Simulation summary

HfLi₂O₃ (C2/m) / r²SCAN / atomic volume: 10.1 Å³/atom
CuBiO₂ (C2/c) / r2SCAN+rVV10 / magnetic moment per atom: 0.00 μB/atom
PdLi₂Cl₆ (R-3) / vdW-DF-cx / atomic volume: 21.1 Å³/atom
WS₂ grown in a hydrogen ambient (10^−3.5 bar, 1100 °C, anion share 0.75) with Nb at a doping level of 10^20.6 cm⁻³ and given a post-growth anneal at 425 °C / our DFT code (r2SCAN) (remark: hydrogen from H2 or its compound with the anion, whichever gives it the lower chemical potential) / log₁₀ of the valence-band hole concentration in cm⁻³: 20.60 / supersaturation in energy terms: -0.184 eV
(041) NiLa₄N surface (Cmcm), spin-paired calculation / r²SCAN / surface energy per unit area: 0.84 J/m²
Zn₅Cs₂O₆ (P-4m2) / HSE06 / theoretical Eg (direct): 2.84 eV
Ce₂BCN (Cmcm) / r2SCAN+rVV10 / magnetic moment per atom: 0.07 μB/atom
H/Si₄Ge₂/CH3 at ns = 1.55e13 cm⁻² / Quantum ESPRESSO (PBE, charged gate) / Stark contribution to the band-gap shift: -208 meV
(0001) CuLaSi surface (P6₃/mmc) / r²SCAN / surface energy per unit area: 1.40 J/m²
LaNi2ThN4 (I-42m) / PBEsol / ΔHf: -0.81 eV atom⁻¹
Hg₄SF₆ (P4₂/nmc), ion: F, by: vacancy / the learned potential PET-MAD (on structures that it relaxed and DFT didn't) / F vacancy migration barrier from a machine-learned potential: 0.27 eV / MLIP migration energy for three-dimensional vacancy-mediated F diffusion: 0.27 eV
Ni₂Sb (Pnma) / r²SCAN / atomic volume: 13.9 Å³/atom
ZnTe with 10^18.2 arsenic dopant atoms per cubic centimetre, synthesized at 720 °C with the anion share set to 0.2 / VASP (PBEsol with hybrid band edges) / log₁₀ of the valence-band hole concentration in cm⁻³: 18.02 / acceptor energy level: 0.0495 eV / supersaturation in energy terms: -0.304 eV
Tl7Se2Br3 (P21/m) / r²SCAN / density ρ: 7.19 g/cc / formation energy with respect to competing phases: 34 meV per atom / cohesive energy per atom: 2.66 eV atom⁻¹
V₂Hf (I4₁/amd) / r²SCAN / atomic volume: 16.8 Å³/atom [measured: V2Hf (Fd-3m): volume 16.97 Å³/atom (diffraction)]
ordered Mg₀.₇₅Hg₀.₂₅Te (P-43m) / r2SCAN+rVV10 / ΔHf: -0.73 eV atom⁻¹